Computed values

Boltzmann equation in r2SCAN gives NaSH in P2₁/m an average relative linewidth ⟨Γ/ω⟩ at room temperature from the r2SCAN phonon Boltzmann equation of 42.02 %.
TASK gives GaSI in Pca21 a calculated TASK band gap indirectness (E_dir − E_g) of 0.00 eV.
r2SCAN predicts that the (001) facet of LiSO₃Cl in C2/m has an ionization energy of 8.06 eV.
r2SCAN gives CaF2-type CoSi₂ an upshift of the highest-wavenumber Raman line at 1% compressive linear strain of 21.2 cm-1.
r2SCANh predicts that CaBiTaO5 in P21/c has a formation energy per atom of -2.64 eV/atom.
isotropic Eliashberg theory in r2SCAN predicts that Al₃Pd₃Y₂Ca in Amm2 has an isotropic Eliashberg T_c (r2SCAN) of 0.6 K.
r2SCAN gives Rh₂Zr₅ in C2/c a magnetic moment of 0.00 μ_B/atom.
r2SCAN predicts that PrCaSrSbO₆ in P1̄ has a mass density of 5.60 g/cm^3 and a decomposition energy (negative if stable) of 40 meV atom⁻¹.
r2SCAN predicts that Sn₃Ce in Pm3̄m has a formation energy per atom of -0.54 eV/atom. Experimentally, it has a formation enthalpy of -234.4 kJ/mol (powder, direct calorimetry).
r2SCAN gives MoTi₃N₄ in Pm3̄m a shear modulus G of 167 GPa and a modulus of elasticity of 425 GPa.
derived from Berry phases for the Born charges (r2SCAN+U) predicts that VMgO₂ in R3̄m has a maximum principal value of the vanadium Born effective charge tensor of 1.89 e.
r2SCAN+rVV10 gives Sc₆GeTe₅ in C2/m a shear modulus G of 39 GPa and a modulus of elasticity of 99 GPa.
r2SCAN predicts that In₆Ni₄La in I4̄2m has a magnetic moment of 0.00 μ_B/atom.
HSE06 gives baddeleyite (ZrO₂) a calculated smallest valence-to-conduction band separation at the same k-point of 5.26 eV. In experiments on it, the smallest direct gap is 5.3 eV (monoclinic, electron energy loss spectroscopy).
r2SCAN+rVV10 predicts that the (010) facet of FeMn₃ in Immm has a specific surface energy of 2.42 J/m2.
r2SCAN gives the (02-21) surface of Ni2In3 in P-3m1 (no spin) a work function Φ of 4.28 eV.